Computed values

## base-centered orthorhombic (BCO) NiTi, (001) in-plane biaxial strain of -1.5%
LDA results
frequency of the lowest Γ-point optical mode (negative values denote imaginary frequencies): 158.7 cm⁻¹

## hexagonal La2O3 in P-3m1, +1% uniaxial strain along [1-100]
DD-RSH-CAM results
calculated direct band gap: 6.483 eV
experimental value: La2O3 (C-form, Ia-3): optical gap = 5.6 eV (film, onset of strong absorption, UV absorption edge)

## SrRu2Si2 in I4/mmm
PBEsol+DMFT results
largest long-lived d-shell local moment in the paramagnetic state: 0.000 μ_B
largest instantaneous d-shell magnetic moment: 1.394 μ_B
quasiparticle mass enhancement: 1.081

## RbAg3Te2 in P-3m1, (0001) in-plane biaxial strain of -0.8%
r2SCAN+D4 results
remark: without LO-TO splitting
highest Γ-point phonon frequency: 229 cm⁻¹

## Ti3ZnN2 in P63/mmc
PBEsol results
remark: without LO-TO splitting
highest Γ-point phonon frequency: 611 cm⁻¹

## MgLaNi2Sb2 in P-3m1
r2SCAN results
remark: without LO-TO splitting
highest Γ-point phonon frequency: 251 cm⁻¹

## Pb5SnS5Se in P3m1
PBEsol results
C44: 50.06 GPa
Voigt-Reuss-Hill Poisson ratio ν_VRH: 0.264
longitudinal wave speed cL in a polycrystal: 3.671 km/s
shear sound speed (polycrystalline): 2.078 km/s
θD^el: 232.9 K

## 2H-WSe2, (0001) in-plane biaxial strain of +1.5%
r2SCAN+rVV10 results
ε⊥ (normal to the (0001) plane): -0.674 %

## TeO3 in R-3c, pressure: 4 GPa
LDA results
calculated energy band gap: 1.6 eV
experimental value: TeO3 (VF3-type rhombohedral (phase I, beta-TeO3), R-3c) at ambient pressure: band gap = 3.25 eV (powder)

## Nb2Ta3V in R-3m
PBEsol results
bulk modulus: 195 GPa

## Ga7P5As2 in R3m
PBEsol results
C13: 37.66 GPa
C33: 165.4 GPa
C44: 44.27 GPa
Voigt-Reuss-Hill Poisson ratio ν_VRH: 0.242
empirically estimated Vickers hardness: 7.550 GPa
longitudinal wave speed cL in a polycrystal: 5.699 km/s

## In3P2As in P3m1
PBEsol results
remark: without LO-TO splitting
highest Γ-point phonon frequency: 321 cm⁻¹